Crystal	Space group	System	Theory	Remark	Result	expt.
rutile-type zirconium dioxide	-	-	PBE	-	theoretical widest gap in the density of states around E$_{F}$ 3.646 eV; theoretical energy of the lowest unoccupied state relative to the highest occupied state 3.646 eV	ZrO2 (phase not stated): band gap = 5.8 eV
GeSi2N4	P21/m	-	GFN1-xTB (tight binding)	-	theoretical widest gap in the density of states around E$_{F}$ 3.693 eV; theoretical energy of the lowest unoccupied state relative to the highest occupied state 3.693 eV	-
Zn$_{2}$MgO$_{3}$	No. 186	-	HSE06@PBE	-	theoretical widest gap in the density of states around E$_{F}$ 3.063 eV; theoretical energy of the lowest unoccupied state relative to the highest occupied state 3.063 eV	Zn2MgO3 (alloy, P63mc): band gap = 3.99 eV (film, optical transmission)
ordered AlP$_{0.6}$As$_{0.4}$	No. 8	-	PBE0	-	theoretical widest gap in the density of states around E$_{F}$ 2.659 eV; theoretical energy of the lowest unoccupied state relative to the highest occupied state 2.659 eV	-
In4GaAlP6	#6	-	HSE06@PBE	-	theoretical widest gap in the density of states around E$_{F}$ 1.517 eV; theoretical energy of the lowest unoccupied state relative to the highest occupied state 1.517 eV	-
AlGa$_{2}$N$_{3}$	No. 156	-	HSE06	-	theoretical widest gap in the density of states around E$_{F}$ 3.703 eV; theoretical energy of the lowest unoccupied state relative to the highest occupied state 3.703 eV	AlGa2N3 (alloy, P63mc): band gap = 4.09 eV (film, photoluminescence peak)
Ga$_{5}$InN$_{6}$	No. 156	V$_{\mathrm{N}}$[0] defect (site 5 of 6), 36-atom cell	PBE	doubtful: the moment doesn't fit the electron count, so bands are partly filled on this k-mesh	theoretical widest gap in the density of states around E$_{F}$ 0.910 eV; theoretical energy of the lowest unoccupied state relative to the highest occupied state 0.000 eV	-
GaAlAs2	Cm	-	SCAN	-	theoretical widest gap in the density of states around E$_{F}$ 1.162 eV; theoretical energy of the lowest unoccupied state relative to the highest occupied state 1.162 eV	-
3C-SiC	F-43m	B substituting for Si, 1 in 27	PBEsol	-	theoretical widest gap in the density of states around E$_{F}$ 1.223 eV; theoretical energy of the lowest unoccupied state relative to the highest occupied state 0.000 eV	undoped SiC (3C, zincblende, F-43m): band gap = 2.4 eV (298 K)
HgSb$_{2}$O$_{6}$	No. 162	-	PBE+D4	-	theoretical widest gap in the density of states around E$_{F}$ 0.372 eV; theoretical energy of the lowest unoccupied state relative to the highest occupied state 0.372 eV	-
tungsten telluride	-	Sb$_{\mathrm{Te}}$ defect in a sheet, under +1% of biaxial strain in its plane, 7.14% Sb	HSE06	doubtful: the moment doesn't fit the electron count, so bands are partly filled on this k-mesh	theoretical widest gap in the density of states around E$_{F}$ 1.208 eV; theoretical energy of the lowest unoccupied state relative to the highest occupied state 0.000 eV; net μ$_{spin}$ per cell 0.501 μ_B; maximum site-projected spin moment 0.070 μ_B	-
ordered Cd$_{0.375}$Zn$_{0.625}$S	No. 156	Al$_{\mathrm{Zn}}$ defect (site 1 of 5), 1 in 15	PBE	-	theoretical widest gap in the density of states around E$_{F}$ 1.015 eV; theoretical energy of the lowest unoccupied state relative to the highest occupied state 0.000 eV	-
titanium orthosilicate	No. 216	Sb$_{\mathrm{Si}}$ defect, 1 in 4	PBEsol	-	theoretical widest gap in the density of states around E$_{F}$ 1.915 eV; theoretical energy of the lowest unoccupied state relative to the highest occupied state 0.530 eV	-
Hf$_{3}$SSe$_{5}$	No. 156	-	PBE+D3(BJ)	-	theoretical widest gap in the density of states around E$_{F}$ 0.302 eV; theoretical energy of the lowest unoccupied state relative to the highest occupied state 0.302 eV	-
ordered Sn$_{0.2}$Si$_{0.8}$C	No. 156	Al$_{\mathrm{Sn}}$ defect, 1 in 7	PBE	doubtful: the moment doesn't fit the electron count, so bands are partly filled on this k-mesh	theoretical widest gap in the density of states around E$_{F}$ 0.694 eV; theoretical energy of the lowest unoccupied state relative to the highest occupied state 0.000 eV	-
trisodium vanadate	No. 121	Mo$_{\mathrm{V}}$ defect, 1 in 4	r²SCANh	-	theoretical widest gap in the density of states around E$_{F}$ 3.473 eV; theoretical energy of the lowest unoccupied state relative to the highest occupied state 1.565 eV; net μ$_{spin}$ per cell 1 μ_B; maximum site-projected spin moment 0.376 μ_B	-